DFT results

Crystal; Space group; System; observed; Functional; Result
Sr2MnGaO5; Ima2; -; volume = 13.32 Å³/atom (diffraction); r²SCAN+U+rVV10; atomic volume 13.2 Å^3/atom
Co8Ni4P5; No. 87; -; -; PBE; "ρ_calc 7.81 g cm⁻³; E_hull (compound itself excluded from the hull) 35 meV per atom; atomization energy per atom 4.98 eV per atom; D(E_F) 0.76 per eV per atom"
CdCs2H6Os; No. 225; -; -; r2SCAN; "ρ_calc 4.94 g cm⁻³; E_hull (compound itself excluded from the hull) 273 meV per atom; atomization energy per atom 2.42 eV per atom; D(E_F) 0.07 per eV per atom"
SrBe(CN2)2; Pbcn; -; -; r2SCAN; net magnetization 0.00 μB/atom
InPt2Zr2; No. 136; -; -; r2SCAN; net magnetization 0.00 μB/atom
Al4O9Sc2; No. 165; -; -; DD-r²SCANH; energy by which the lowest direct gap exceeds the band gap with the DD-r2SCANH functional 0.16 eV
Al2B2O11P2; No. 44; -; -; PBE; "ρ_calc 1.39 g cm⁻³; E_hull (compound itself excluded from the hull) 42 meV per atom; atomization energy per atom 6.08 eV per atom"
LaMnNi4; No. 191; -; -; PBE; "largest atom-resolved magnetic moment 3.21 μB; magnetization 0.00 T; magnitude of the spin polarization at the Fermi level 0.0 %; E(lowest non-FM order) − E(FM) -24 meV per magnetic atom"
B4H4S6; P-1; species: H2O; -; r²SCAN+D4; "energy liberated on incorporation of H2O 1.42 eV per molecule; H2O mass uptake (step 1) 22.6 %"
As2Cu2KLa; No. 12; -; -; r2SCAN; net magnetization 0.00 μB/atom
NaO4SiV; No. 36; -; -; the learned potential PET-OMATPES, at its own relaxed structure and not DFT's; "volume of the structure optimised with an ML potential alone 9.21 Å^3/atom; ΔE_f (MLIP-only relaxation) -2.481 eV per atom; energy above the convex hull after relaxation with a machine-learned potential alone 208 meV per atom"
zavaritskite (BiOF); P4/nmm; -; density = 9.21 g/cm³ (zavaritskite, calculated from X-ray cell); r²SCAN+D4; "ρ_calc 9.40 g cm⁻³; E_hull (compound itself excluded from the hull) -28 meV per atom"